Simulation summary

Formula  Symmetry  System  Theory  Calculated band gap [eV]  measured
VPt2  I4/mmm  -  r2SCAN+SOC  0.00  -
PtNb2  No. 140  on the lattice of Nb2Co  HSE06  0.00  unstrained PtNb2 (P42/mnm): band gap 0 eV (a metal, no gap)
ZnIr2Zr  No. 123  -1.5% biaxial strain in the (110) plane  WC  0.00  -
In3BP3As  No. 8  -  HSE06  0.71  -
AlSrN  No. 129  -  r2SCAN+SOC  0.00  -
TiFeB2  Amm2  -  PBEsol+SOC  0.00  -
YAgMgCa  No. 216  +1.2% uniaxial strain along [110]  MS2  0.00  -
BiSbSSe2  No. 156  -  HSE06+D3(BJ)  0.44  -
tellurium dioxide (TeO2)  No. 5  -3% biaxial strain in the (100) plane  HSE06  4.40  unstrained TeO2 (P41212): band gap 3.58 eV (powder, 295 K, diffuse reflectance)
LuScO3  No. 187  -  HSE06  3.28  -
La6Te4SO  No. 12  -  optB88-vdW  0.00  -
bct silicon  No. 139  -0.75% uniaxial strain along [001]  SCAN0  1.50  unstrained Si (α): band gap 1.1 eV
Zn3CdS2Se2  No. 6  -  HSE06  2.41  -
AlGa2PSb2  No. 44  -  evGW@r2SCAN  1.17  -
Pb2HgO2I2  C2/m  -  evGW0@r2SCAN  2.94  -
Al2In5P4As3  No. 160  -  mTASK  1.72  -
WGe5C6  No. 21  at 3 GPa  HSE06  0.00  -
PtLaSi  No. 109  -1% biaxial strain in the (001) plane  r2SCAN+SOC  0.00  unstrained PtLaSi (tI12, I41md): band gap 0 eV (a metal, no gap)
BeMg3Se2Te2  No. 160  -  HSE06  2.51  -
LiNbO2  P63/mmc  -  HSE06  2.45  -
Y2RbCsO4  No. 187  -  HISS  5.20  -
La2Al  No. 15  -  HISS+SOC  0.00  -
silver aluminum sulfide (AgAlS2)  No. 156  +1% biaxial strain in the (10-10) plane  r2SCAN  2.19  unstrained AgAlS2 (chalcopyrite, I-42d): band gap 3.13 eV
zinc-blende aluminum nitride  -  +3.6% shear strain between [001] and [110]  PBEsol  3.01  unstrained AlN (zincblende, F-43m): band gap 5.4 eV (0 K)